DFT results

Formula  Space group  System  Functional  Remark  Volume [Å³ per atom]  experiment
InPS4  I-4, #82  -  PET-OMAD-S (machine-learned potential)  -  24.0  volume = 23.87 Å³/atom (diffraction)
HfZrCoP  Pm  -  DFT-PBE  -  16.4  -
Hg2La  P6/mmm, #191  -  DFT (LDA)  -  24.5  volume = 25.83 Å³/atom (diffraction)
Ge2PbC3  P3m1, #156  uniaxial [0001] strain of -0.75%  DFT (LDA)  -  13.5  -
VAgCs2O4  Cmc2_1, #36  -  PBE+U  -  22.0  -
Cd4KP3  R-3m, #166  -  DFT-r2SCAN  -  24.5  volume = 24.20 Å³/atom (200 K, diffraction)
Ti2SrCaO6  Pmm2, #25  -  rigid-ion Morse (force field)  doubtful  11.7  -
SnNiAg2  P4/nmm, #129  biaxially strained by -1.5% in the (001) plane  DFT-PBEsol  -  16.0  -
VNbC2  R-3m, #166  -  SevenNet-l3i5 (machine-learned potential)  -  10.3  -
LiCl  F-43m  -  DFT-r2SCAN  -  20.4  LiCl (Fm-3m): volume = 17.00 Å³/atom (diffraction)
phosphorus pentaselenide (P2Se5)  Fdd2, #43  -  rev-vdW-DF2  -  28.1  P2Se5 (P21/c): volume = 26.97 Å³/atom (295 K, diffraction)
Hf2ZrTiSi4  Pm  +1.5% biaxial strain in the (001) plane  DFT-r2SCAN  -  16.9  -
rock-salt PbTe  Fm-3m  -  GFN1-xTB (tight binding)  -  30.2  volume = 33.90 Å³/atom (diffraction)
zirconium(IV) sulfide (ZrS2)  P4_2/nmc, #137  -  DFT-PBEsol  -  20.0  -
VBGe2  R3m, #160  -  DFT-PBEsol  -  13.6  -
hexagonal tungsten disilicide  P6_222, #180  -  DFT-PBEsol  -  13.4  WSi2 (I4/mmm): volume = 13.48 Å³/atom (diffraction)